Computed values

Q: What does DFT (r2SCAN) give for AlB2-type MnB2 (P6/mmm)?
A: The maximum on-site magnetic moment is 2.90 Bohr magnetons, the magnetisation μ_0M is 0.00 T, the abs(P(E_F)) is 0.00 % and the magnetic energy difference ΔE = E_other − E_FM (lowest-energy other order) is -212 meV per magnetic atom.
Experiment gives it an ordered moment of 2.6 μB (powder, for Mn, neutron diffraction) and a saturation moment per atom of 0.0833 μB (AlB2 type, bulk magnetic measurements).

Q: What does r2SCANh give for RuTi₈La₇Sb₈O₄₈ (P312) (remark: the magnetic order is undecided)?
A: The maximum on-site magnetic moment is 3.57 Bohr magnetons and the magnetisation μ_0M is 0.06 T.

Task: estimate the r2SCAN+rVV10 result for CrBiSb₁₄Te₂₄ (Cm).
Answer: maximum on-site magnetic moment 3.19 Bohr magnetons, magnetisation μ_0M 0.03 T and magnetic energy difference ΔE = E_other − E_FM (lowest-energy other order) 2 meV per magnetic atom

Task: estimate the DFT (r2SCAN) result for Nb₇CoLi₂₄O₂₈ (P1).
Answer: maximum on-site magnetic moment 2.48 Bohr magnetons, magnetisation μ_0M 0.00 T and magnetic energy difference ΔE = E_other − E_FM (lowest-energy other order) -1 meV per magnetic atom

Q: What does DFT (r2SCAN) give for CrOF (Pmmn)?
A: The maximum on-site magnetic moment is 2.44 Bohr magnetons, the magnetisation μ_0M is 0.00 T and the magnetic energy difference ΔE = E_other − E_FM (lowest-energy other order) is -1 meV per magnetic atom.

Q: What does DFT (r2SCAN) give for Tc₄CeP₂ (Cmmm)?
A: The maximum on-site magnetic moment is 0.74 Bohr magnetons, the magnetisation μ_0M is 0.00 T, the abs(P(E_F)) is 0.00 % and the magnetic energy difference ΔE = E_other − E_FM (lowest-energy other order) is -9 meV per magnetic atom.

Task: estimate the DFT (r2SCAN) result for Ta24VW7 (Fmmm) (remark: the magnetic order is undecided).
Answer: maximum on-site magnetic moment 1.31 Bohr magnetons, magnetisation μ_0M 0.03 T, abs(P(E_F)) 4 % and magnetic energy difference ΔE = E_other − E_FM (lowest-energy other order) 3 meV per magnetic atom

Task: estimate the DFT (r2SCAN) result for Co₉Zr₂Th (R-3m).
Answer: maximum on-site magnetic moment 1.55 Bohr magnetons, magnetisation μ_0M 0.72 T, abs(P(E_F)) 41 % and magnetic energy difference ΔE = E_other − E_FM (lowest-energy other order) 30 meV per magnetic atom

Q: What does DFT (r2SCAN) give for CuCo₄Ti₃ (R-3m)?
A: The maximum on-site magnetic moment is 1.19 Bohr magnetons, the magnetisation μ_0M is 0.00 T, the abs(P(E_F)) is 0.00 % and the magnetic energy difference ΔE = E_other − E_FM (lowest-energy other order) is -27 meV per magnetic atom.

Q: What does r2SCAN+U give for Co₆Sr₁₁BaSi₁₂O₄₂ (P1)?
A: The maximum on-site magnetic moment is 2.51 Bohr magnetons, the magnetisation μ_0M is 0.00 T and the magnetic energy difference ΔE = E_other − E_FM (lowest-energy other order) is -3 meV per magnetic atom.

Task: estimate the r2SCAN+U result for CoCd₁₅Cu₃₂O₆₄ (P1) (remark: the magnetic order is undecided).
Answer: maximum on-site magnetic moment 2.68 Bohr magnetons and magnetisation μ_0M 0.03 T

Task: estimate the DFT (r2SCAN) result for Fe7Pt (Im-3m).
Answer: maximum on-site magnetic moment 2.95 Bohr magnetons, magnetisation μ_0M 2.33 T, abs(P(E_F)) 24 % and magnetic energy difference ΔE = E_other − E_FM (lowest-energy other order) 188 meV per magnetic atom